DFT results

Task: estimate the DFT-r2SCAN result for Rh5Ga3 (Cmmm).
Answer: incompressibility 219 GPa

Q: What does DFT-r2SCAN give for antiferroelectric NaCN (Pmmn)?
A: The incompressibility is 26 GPa.

Q: What does r2SCAN+U give for KMnCl3 (Pnma)?
A: The incompressibility is 34 GPa.

Task: estimate the DFT-r2SCAN result for YSc2Ni (Pnma).
Answer: incompressibility 63 GPa

Q: What does r2SCAN+rVV10 give for C13H15CuN3O5 (Pc)?
A: The incompressibility is 16 GPa.

Q: What does r2SCAN+rVV10 give for CaLa3Y3Se8 (R-3m)?
A: The incompressibility is 69 GPa.

Q: What does DFT-r2SCAN give for BaCaPd4In2 (P-6m2)?
A: The incompressibility is 53 GPa.

Q: What does DFT-r2SCAN give for LaY5P6 (C2/m)?
A: The incompressibility is 87 GPa.

Q: What does DFT-r2SCAN give for Zr6IrPt (I4/mmm)?
A: The incompressibility is 126 GPa.

Task: estimate the DFT-r2SCAN result for MgHfCoIr (F-43m).
Answer: incompressibility 154 GPa

Task: estimate the DFT-r2SCAN result for CuInZrTe2S (Cmcm).
Answer: incompressibility 37 GPa

Task: estimate the DFT-r2SCAN result for Sc4NiPd2Zn (R-3m).
Answer: incompressibility 109 GPa

Task: estimate the DFT-r2SCAN result for Ca(BF4)2 (C2/m).
Answer: incompressibility 12 GPa

Q: What does DFT-r2SCAN give for CsCo2S2 (I4/mmm)?
A: The incompressibility is 49 GPa.

Task: estimate the DFT-r2SCAN result for SrCaAuN (Cmcm).
Answer: incompressibility 57 GPa

Task: estimate the DFT-r2SCAN result for Y2VB6 (P6/mmm).
Answer: incompressibility 178 GPa

Q: What does r2SCAN+U give for PbNiF6 (R-3)?
A: The incompressibility is 32 GPa.

Q: What does DFT-r2SCAN give for Ca2PdPtGe4 (Amm2)?
A: The incompressibility is 70 GPa.

Q: What does DFT-r2SCAN give for A15 V3Rh?
A: The incompressibility is 234 GPa.

Task: estimate the DFT-r2SCAN result for MnPt (P4/mmm).
Answer: incompressibility 182 GPa

Task: estimate the DFT-r2SCAN result for CaSO3 (Ama2).
Answer: incompressibility 68 GPa

Q: What does r2SCAN+U give for MnGeF6 (P21/c)?
A: The incompressibility is 25 GPa.

Q: What does DFT-r2SCAN give for La2CoP (Amm2)?
A: The incompressibility is 56 GPa.

Task: estimate the r2SCAN+rVV10 result for CaB3O3(OH)5·H2O (P-1).
Answer: incompressibility 41 GPa

Task: estimate the r2SCAN+U+rVV10 result for Mn(H2SO4)2(HSO4)2 (P21/c).
Answer: incompressibility 22 GPa

Task: estimate the r2SCAN+rVV10 result for Y8BiSb5 (I-4).
Answer: incompressibility 69 GPa

Task: estimate the DFT-r2SCAN result for GdRhIn (P-62m).
Answer: incompressibility 104 GPa

Task: estimate the DFT-r2SCAN result for CaPtIn2 (Cmcm).
Answer: incompressibility 75 GPa

Task: estimate the DFT-r2SCAN result for K3MoN3 (Cmcm).
Answer: incompressibility 53 GPa

Q: What does DFT-r2SCAN give for Sc3Hf2ZrN6 (C2/m)?
A: The incompressibility is 241 GPa.

Task: estimate the DFT-r2SCAN result for ZrTiO4 (P21212).
Answer: incompressibility 208 GPa
Experiment gives ZrTiO4 (columbite-type (alpha-PbO2), disordered cations, Pbcn) a bulk modulus of 144 GPa (ceramic, 300 K, high-pressure x-ray diffraction).

Q: What does r2SCAN+U give for CuTi3V2(PO4)6 (P1)?
A: The incompressibility is 134 GPa.